First-principles data

PBE+D3(BJ) gives a free-standing 2D crystal of GaSe (space group #187) (4-layer-thick film) an ionization potential (IP) of 5.2 eV. As measured, GaSe (P-6m2) has an ionisation energy of 5.4 eV (ultraviolet photoemission in ultrahigh vacuum).
GGA-PBE gives the (11-20) surface of hexagonal-diamond Ge (space group P63/mmc) (4.1 Å film, hydrogen-capped) an ionization potential (IP) of 5.4 eV.
LDA predicts that the (010) face of GeSiN₂O (space group #9) (8.5 Å thin film) has an ionization potential (IP) of 6.8 eV.
LAK gives the (0001) surface of beta-Si3N4 (space group P63/m) (4.4 Å film) an ionization potential (IP) of 6.0 eV.
GGA-PBE gives the (111) face of fluorite CaF₂ (12.5 Å thin film) an ionization potential (IP) of 8.1 eV. Experiment gives CaF2 (Fm-3m) an ionisation energy of 11.96 eV (printed as work function, counted from valence band top).
r²SCAN predicts that a free-standing 2D crystal of BN (space group #187) (layer number N = 1) has an ionization potential (IP) of 6.1 eV.
GGA-PBE predicts that the (11-20) face of ordered Sc₀.₅Al₀.₅N (space group #187) (3.5 Å thin film) has an ionization potential (IP) of 3.6 eV.
r²SCAN gives a free-standing 2D crystal of Sc₂Ge₂S₅ (space group #164) (layer number N = 1) an ionization potential (IP) of 6.2 eV.
r2SCAN+D4 gives a free-standing 2D crystal of Sb₂Se₃ (space group #62) (3-layer-thick film) an ionization potential (IP) of 5.1 eV. Measurements on Sb2Se3 (orthorhombic, Pbnm setting, Pnma) find an ionisation energy of 5.13 eV ((100) face, XPS valence band edge and secondary electron cut-off).
GGA-PBE gives the (100) face of t-HfO₂ (14.4 Å thin film) an ionization potential (IP) of 5.7 eV.
r2SCAN+D3(BJ) gives a sheet of In2TeSe (space group R3m) (1 layer) (remark: doubtful) an ionization potential (IP) of 5.6 eV.
PBE+D3(BJ) predicts that a sheet of BiTeI (space group P3m1) (3 layers) (remark: doubtful) has an ionization potential (IP) of 4.7 eV.
GGA-PBEsol predicts that the (11-20) surface of Cs2PdC2 (space group P-3m1) (11.5 Å film) has an ionization potential (IP) of 2.3 eV.
PBEsol+D3(BJ) gives the (11-20) surface of GaAlN2 (space group P3m1) (7.9 Å film) an ionization potential (IP) of 5.8 eV.
HSE06@PBE predicts that the (11-20) face of NaYAsBr (space group #160) (8.2 Å thin film) has an ionization potential (IP) of 4.6 eV.
r²SCAN gives the (100) surface of SnGe (space group Pmna) (8.6 Å film, hydrogen-capped) an ionization potential (IP) of 4.6 eV.